ScRuH (scandium ruthenium hydride) [Pmma, orthorhombic], (1 1 1)-oriented surface by r²SCAN → specific surface energy 1.96 J m⁻²
Na$_2$CaCl$_4$ (sodium calcium chloride) [Pbam, orthorhombic] by PBEsol → ρ$_{calc}$ 2.22 g/cc
GaSe (dopant: Cd, doping density: 10^18/cm³, growth: 800 °C at anion share 0.5) by VASP (PBEsol) (remark: in holes, at the solubility limit) → log10 of the doping limit in cm⁻³ 18.62
Ag3Pd/Ag(111), 50 °C by RPBE adsorption energies and vibrations in a desorption rate by detailed balance → desorption temperature 271 K
SrPtP [P21/c] by r²SCAN → V/N 23.2 Å^3/atom
Ba2La6Sb7 [Fm-3m] by r²SCAN → total magnetic moment per atom 0.07 μB/atom
Ru$_2$Os$_2$Ir$_3$ intermetallic [P-3m1, trigonal] by r²SCAN → total magnetic moment per atom 0.00 μB/atom
NdScTe3 [R3c] by r²SCAN → V/N 34.6 Å^3/atom
Ho4Ru4Ir4Si8H [Fmm2], no spin by r²SCAN → ΔH$_f$ -1.04 eV atom⁻¹
CuGaO$_2$–CuAlO$_2$ alloy (25% CuAlO$_2$) doped with Mg to 10^20.46 cm⁻³, grown at 440 °C, anion share 0.65, copper share 1 and a hydrogen partial pressure of 10^−2 bar, with a post-growth anneal at 440 °C by our DFT code (r2SCAN) (remark: hydrogen from H2 or its compound with the anion, whichever gives it the lower chemical potential) → log10 of the hole concentration in cm⁻³ 18.51, supersaturation in energy terms -0.403 eV
Ca$_3$Au$_2$Si$_2$ (calcium gold silicide) [Imm2, orthorhombic] by r²SCAN → total magnetic moment per atom 0.00 μB/atom
TaW intermetallic [P4/nmm, tetragonal], (1 0 2)-oriented surface by PBE → workfunction 4.74 eV
HgKSbS$_3$ [P2$_1$/c, monoclinic] by r2SCAN+rVV10 → total magnetic moment per atom 0.00 μB/atom
Hf4CP [R3m] by r²SCAN → V/N 18.0 Å^3/atom
Tl$_3$PaSe$_4$ (thallium protactinium selenide) [I-43m, cubic] by HSE06 → calculated minimum direct energy gap 1.33 eV
Al2O3: the α-Al2O3(0001) surface with 2 Cl and 2 H added, structure daf553 by our DFT code (PBEsol) → energy difference ΔE with respect to the starting configuration -1.09 eV
Al$_{12}$Ga$_{36}$N$_{48}$:Ge at a strain of +1% by HSE (32% exact exchange) with Kumagai-Oba charge correction → (+/−) level depth -0.475 eV, E$_{opt}$ 1.30 eV
tungstenite (WS$_2$) [P6$_3$/mmc, hexagonal] by r2SCAN+rVV10 → V/N 19.7 Å^3/atom [experiment: volume 17.68 Å³/atom (diffraction)]
BAs (dopant: Be, doping density: 10^18.63/cm³, growth: 900 °C at anion share 1) by our DFT code (r2SCAN) → log10 of the hole concentration in cm⁻³ 18.63, acceptor ionisation energy 0.0464 eV, log10 of the solid solubility limit in atoms/cm³ 19.52, supersaturation in energy terms -0.408 eV
BaHF [Pnma] by vdW-DF-cx → ΔH$_f$ -2.28 eV atom⁻¹
Ir$_3$Pd on the Ru(0001) substrate at a temperature of 25 °C and a pressure of 1 Pa by our DFT code (PBE) → energy of the most favorable exchange with the second layer 0.16 eV, forward barrier of the O + H step 1.18 eV, barrier height for OH + H 0.49 eV, log₁₀(t$_{clean}$/s) 5.75
BP (dopant: Be, doping density: 10^19.8/cm³, growth: 1100 °C at anion share 0.25) by VASP (PBEsol with hybrid band edges) → log10 of the hole concentration in cm⁻³ 19.73, acceptor ionisation energy 0.0792 eV, log10 of the solid solubility limit in atoms/cm³ 19.09, supersaturation in energy terms 0.369 eV
CuI (dopant: Li, doping density: 10^19.25/cm³, growth: 250 °C at anion share 0.6) by VASP (PBEsol with hybrid band edges) → log10 of the hole concentration in cm⁻³ 18.59, acceptor ionisation energy 0.150 eV, log10 of the number of compensating elementary charges per cm³ 17.28, log10 of the solid solubility limit in atoms/cm³ 21.27, supersaturation in energy terms -0.210 eV
cation-first junction between Al$_2$In$_2$As$_3$Sb and underlying AlGaSb$_2$ held at +0% strain by PBEsol → barrier strain magnitude 2.33 %
Ce$_3$Co$_2$Ge$_2$ (cerium cobalt germanide) [Immm, orthorhombic] by r²SCAN → maximum magnetic moment on an individual atom 1.05 μB, saturation magnetization 0.11 T, magnitude of the spin polarisation P at the Fermi energy 7 %, energy advantage of parallel spin alignment over the best alternative arrangement 40 meV per magnetic atom
LiBaIr intermetallic [P4/nmm, tetragonal] by r2SCAN+rVV10 → total magnetic moment per atom 0.00 μB/atom
SrYTe$_2$ (strontium yttrium telluride) [R-3m, rhombohedral], (10-14)-oriented surface by PBE → specific surface energy 0.33 J m⁻²
CHA-SiO$_2$ (1 S bridges) by our DFT code (rVV10) → stiffness under uniform strain 38.7 GPa, static dielectric constant 3.06, host–guest binding energy for H$_2$O 41.1 kJ mol⁻¹
double perovskite CaSr$_2$TeO$_6$ by r²SCAN → ρ$_{calc}$ 5.23 g/cc, formation energy ΔE$_{cp}$ relative to the most competing phases -39 meV/atom, E$_{coh}$ 5.12 eV atom⁻¹
zircon-type ZrSiO$_4$ by r²SCAN → ρ$_{calc}$ 4.63 g/cc, formation energy ΔE$_{cp}$ relative to the most competing phases -40 meV/atom, E$_{coh}$ 7.04 eV atom⁻¹ [experiment: density 4.68 g/cm³ (zircon, 298 K, approximate)]
In2O3: In2O3 with 4 F added and 1 O removed, in charge state −1, structure 29b94b by our DFT code (PBEsol) → energy difference ΔE with respect to the starting configuration 0.00 eV
InNaGeO$_4$ [Pnma, orthorhombic] by HSE06 → calculated band-gap energy 4.12 eV